Calculated properties

| crystal | symmetry | system | method | result | measured |
|---|---|---|---|---|---|
| orthorhombic inverse perovskite Ca3GeO | Pnma | gap: HSE06, wavelength: 589, thickness: 500 | an independent-particle absorption spectrum (r²SCAN+rVV10, shifted to HSE06's gap) | theoretical energy of the absorption threshold above the fundamental gap 0.02 eV; n(589 nm) 3.37; double refraction for 589 nm light 0.031 | - |
| Sc3RhO6 | R-3 | - | r²SCAN | average volume per atom 11.6 Å³/atom | - |
| La4As3S | R-3m | - | r²SCAN+rVV10 | net magnetization 0.00 μ_B/atom | - |
| Ti9SnO20 | C2/m | - | HSE | net magnetization 0.00 μ_B/atom | - |
| ZrPtZn5 | P4/mmm | (113) surface | r²SCAN | surface energy γ 1.53 J/m2 | - |
| TaSbO4 | Pbcn | - | r²SCAN+rVV10 | average volume per atom 14.0 Å³/atom | TaSbO4 (Pnna): volume = 13.37 Å³/atom (diffraction) |
| Ni2HfSi | Pnma | - | r²SCAN | heat of formation -0.76 eV/atom | - |
| CuNi2O4 | C2/m | - | r²SCANh | net magnetization 0.14 μ_B/atom | - |
| La16ReO16Se3S8 | Cm | - | r²SCAN | net magnetization 0.00 μ_B/atom | - |
| Sn2Sb2Se5 | Pnma | - | r²SCAN+rVV10 | net magnetization 0.00 μ_B/atom | - |
| cadmium pyrotantalate (Cd2Ta2O7) | Fd-3m | - | HSE | heat of formation -2.33 eV/atom | - |
| strontium diiodide (SrI2) | Pbca | - | r²SCAN | bulk modulus 19 GPa | - |
| Sr3Ag2Ga9 | Immm | - | r²SCAN | bulk modulus 57 GPa | - |
| Zn2GeSiN4 | P21 | - | G0W0 from r²SCAN | theoretical smallest vertical QP gap minus fundamental QP gap (G₀W₀ without e–h interaction) 0.00 eV | - |
| Ta2NbRe | Fm-3m | (110) surface | RPBE | Ead of H using RPBE -0.79 eV; Ead of N using RPBE -2.07 eV; hydrogen adsorption energy minus nitrogen adsorption energy calculated with the RPBE functional 1.28 eV | - |
| Hg2ZnS3 | Cc | (22-1) surface | r²SCAN+rVV10 | surface energy γ 0.52 J/m2 | - |